Al$_{2}$C$_{2}$Cr$_{3}$Nb (space group P3m1, No. 156) / DFT-HSE06 (remark: without LO-TO splitting) / top optical phonon: 713 cm⁻¹
MoRh$_{8}$ (space group I4/mmm, No. 139) / PET-MAD-S 1.6 (machine-learned potential) / energy of formation: -0.1 eV per atom
Sr2IrCu (space group R3m) / DFT-PBEsol / volume: 30 Å³ per atom
Ga$_{2}$La$_{3}$Ni$_{4}$ (space group C2/m, No. 12), -0.8% biaxial strain parallel to (100) / DFT-PBEsol / volume: 19 Å³ per atom [observed: unstrained Ga2La3Ni4 (C2/m): volume = 19.89 Å³/atom (diffraction)]